Simulation summary

DFT (LDA) predicts that ordered Mg0.25Zn0.75O in No. 6 (strained +0.75% in shear between [001] and [100]) has a calculated band gap of 1.27 eV. In experiments on Mg0.25Zn0.75O (alloy, P63mc), the band gap is 3.83 eV (film, optical absorption).

MACE-MPA-0 (machine-learned potential) gives La2ScLuO6 in P4/mmm (remark: without LO-TO splitting) a highest zone-center phonon frequency of 755 cm-1.